Computed values

Q: What does PET-OMat-S (machine-learned potential) give for CdCeNi4 (F-43m, no. 216) (-0.75% uniaxial strain along [001])?
A: The strain energy per atom is 0.272 meV per atom and the uniaxial normal stress (compression negative) is -0.791 GPa.

Task: estimate the PET-OMat-S (machine-learned potential) result for Ge3N8Sn3 (Pm, no. 6) (-0.75% biaxial strain in the (001) plane).
Answer: strain energy per atom 0.911 meV per atom and direction-averaged in-plane stress σip (positive for tension) -1.160 GPa

Q: What does PET-OMAD-S (machine-learned potential) give for In2AlNAs2 (Cm)?
A: The Debye temperature (elastic) is 302.4 K.

Task: estimate the PBE result for Ta2AsP (P-6m2) (P-6m2 order with 62% unlike pairs).
Answer: mean atomic volume 16.8 Å³ per atom

Q: What does PET-OMAD-S (machine-learned potential) give for Ta3VC4 (P21/m)?
A: The modulus of rigidity (Hill average) is 167.5 GPa and the Young's modulus (Voigt–Reuss–Hill average) is 422.1 GPa.

Q: What does CHGNet 0.3.0 (machine-learned potential) give for HfTa3 (Cmmm, no. 65) (+3% uniaxial strain along [001], other dimensions held)?
A: The strain energy per atom is 11.31 meV per atom and the uniaxial normal stress (compression negative) is 6.147 GPa.

Task: estimate the PBEsol result for GeRu2Si (Pmn21, no. 31) (-0.5% biaxial strain in the (001) plane).
Answer: distance from ruthenium to the furthest atom in its first coordination sphere 2.522 Å and relative change in the (001) interplanar spacing 0.427 %

Q: What does EAM (force field) give for Al3Co3Ti2 (P-4m2, no. 115) (-0.75% biaxial strain in the (001) plane)?
A: The mean atomic volume is 14.6 Å³ per atom.

Task: estimate the BKS (force field) result for O2Si (P6222, no. 180) (-3% biaxial strain in the (0001) plane).
Answer: strain energy per atom 12.36 meV per atom and direction-averaged in-plane stress σip (positive for tension) -4.779 GPa

Task: estimate the PBE+D3(BJ) result for MoSeTe (P-3m1, no. 164) (-3.6% biaxial strain in the (0001) plane, other dimensions held).
Answer: mean nearest-neighbour (NN) spacing 2.573 Å, shortest Mo–neighbor distance in the first coordination shell 2.513 Å and distance from molybdenum to the furthest atom in its first coordination sphere 2.691 Å

Q: What does r2SCAN give for cuprite (Cu2O)?
A: The mean atomic volume is 12.8 Å³ per atom.
In experiments on it, the volume is 12.96 Å³/atom (diffraction).

Q: What does PBEsol give for ZnIn5 (R32) (+1% biaxial strain in the (0001) plane, other dimensions held) (remark: doubtful)?
A: The strain energy per atom is 1.280 meV per atom.

Task: estimate the PBE result for CoMnNiPt (Pmmm, no. 47) (+3% biaxial strain in the (001) plane, other dimensions held).
Answer: density of electronic states g(E) within roughly 0.2 eV on either side of the Fermi level 1.217 states/eV per atom, mean Fermi speed 2.665 10⁵ m/s, spin polarisation near the Fermi level -9.19 % and largest local spin magnetic moment μ_spin 3.237 μB

Q: What does PBEsol give for Ga2InP3 (P3m1, no. 156)?
A: The modulus of rigidity (Hill average) is 43.55 GPa, the Young's modulus (Voigt–Reuss–Hill average) is 109.8 GPa, the elastic stiffness constant C11 is 139.6 GPa, the elastic stiffness constant C12 is 45.69 GPa and the elastic stiffness constant C13 is 40.00 GPa.

Q: What does MACE-MPA-0 (machine-learned potential) give for KO3SbZn4 (P-6m2, no. 187)?
A: The bulk elastic modulus is 52 GPa.

Task: estimate the PET-MAD-S 1.6 (machine-learned potential) result for AuBiPdSn (P3m1, no. 156).
Answer: min. optical phonon freq. at Γ (imag. as negative) 53.47 cm⁻¹